DFT-PBE predicts that face-centered cubic Co has a C12 of 174.1 GPa, a C44 of 146.1 GPa, a largest local spin magnetic moment μ_spin of 1.734 Bohr magnetons, a Poisson's ratio from the Hill-averaged bulk and shear moduli of 0.293, a longitudinal wave velocity of the polycrystalline aggregate of 6.277 km s⁻¹ and a transverse elastic wave velocity in the polycrystal of 3.396 km s⁻¹. When it is measured, the C12 is 160 GPa (298 K), the C44 is 92 GPa (298 K) and the Poisson's ratio is 0.337 (β (fcc), 298 K). When Co (P63/mmc) is measured, the longitudinal speed of sound is 5.732 km/s. When Co (cubic close-packed (fcc), nanocrystalline, Fm-3m) is measured, the ordered moment is 1.8 μB (film, 21.6 nm, for Co, 300 K, SQUID magnetometry). When Co (hcp, P63/mmc) is measured, the transverse speed of sound is 3037 m/s (polycrystal).

DFT-PBE gives fcc Ni a C12 of 159.6 GPa, a C44 of 132.4 GPa and a largest local spin magnetic moment μ_spin of 0.688 Bohr magnetons. Experiment gives it a C12 of 150 GPa (rounded values), a C44 of 118 GPa (fcc, single crystal) and an ordered moment of 0.6 μB (fcc, for Ni, 0 K, neutron diffraction).

DFT-PBE gives fcc Fe (remark: not the ground state) a C12 of 151.5 GPa and a largest local spin magnetic moment μ_spin of 1.005 Bohr magnetons. Experiment gives it a C12 of 122 GPa (γ (fcc), single crystal, 1428 K, adiabatic, approximate) and an ordered moment of 0.7 μB (γ, for Fe, neutron diffraction).